Calculated properties

| compound | space group | case | theory | result | measured |
|---|---|---|---|---|---|
| MnCd2Te3 | P3m1 | - | DFT-HSE06 | calculated direct band gap 2.01 eV; calculated band gap with SOC 1.82 eV | - |
| IrFe2 | I4/mmm | double counting: fixed, bands: r2scan, kelvin: 600, wavelength: 5000 | r²SCAN+DMFT at 600 K with a fixed double counting | PM-phase bandgap E_g in the DMFT calculation of optical spectra 0.0 eV; reflectivity at 5000 nm (DMFT) 88 %; DMFT-calculated linear absorption coefficient for 5000 nm light 38.2 per μm; DMFT optical conductivity integrated up to 0.5 eV, normalized to the band-structure value 57 %; flat-surface solar absorptivity calculated by DMFT 28.9 %; visible light transmittance of a 10 nm metal film (DMFT) 16 % | - |
| hcp palladium | - | - | DFT-r2SCAN | bulk modulus K 182 GPa | Pd (Fm-3m): bulk modulus 195.4 GPa (0 K, low-temperature limit) |
| zinc-blende magnesium selenide | - | - | full matrix elements in PBEsol, on HSE06's bands | full-matrix-element electron mobility 320 cm² V⁻¹ s⁻¹; hole mobility calculated with full matrix elements 17 cm² V⁻¹ s⁻¹ | - |
| SrTi2O5 | Cmcm | - | HSE06, on the structure from r²SCAN | electronic contribution to the relative permittivity at the HSE06 level 4.71 | - |
| AlInO2 | R-3m | - | DFT-r2SCAN | magnetic moment 0.00 Bohr magnetons per atom | - |
| mercury(I) tungstate | C2/c | temperature: 900, bands: hse06, carriers: holes, doping: 19 | strained cells' levels (r²SCAN, without spin-orbit coupling) | hole deformation potential Ξ_h 4.1 eV | - |
| YKGeS4 | P21 | - | DFT-r2SCAN | magnetic moment 0.00 Bohr magnetons per atom | - |
| strontium dialuminate (100) | C2/c | - | DFT-r2SCAN | surface energy σ 1.23 J m-2 | - |
| Co4VTa | F-43m | - | Meep, on r²SCAN | ER of the wire-grid polarizer (WGP) at 365 nm 35.9 dB; wire-grid polarizer transmittance at 365 nm 67 % | - |
| rock-salt thorium nitride | Fm-3m | - | DFT-r2SCAN | smallest principal value of ħω_p 6.67 eV; median-to-maximum ratio of the plasma frequencies along the three principal axes 1; flat-surface absorptance averaged over the solar spectrum 35 %; light transmittance τ_v of a layer of thickness 10 nm under daylight illumination 68 %; plasmonic FOM (−Re ε/Im ε) at 532 nm 1.08; reflectance at 532 nm 55 % | - |
| CaScO(BO3) | Pnma | - | DFT-r2SCAN | density 3.29 g/cc; decomposition energy ΔE_d (compound minus competing phases) -12 meV per atom; cohesive energy of the solid 6.74 eV per atom | - |